Simulation summary

wurtzite aluminum nitride, +2.4% shear strain between [0001] and [1-100] by PBE (remark: without LO-TO splitting) → top zone-centre optical mode 708 cm-1 [lab value: AlN (F-43m): highest zone-centre phonon 646 cm⁻¹ (film, infrared spectroscopic ellipsometry)]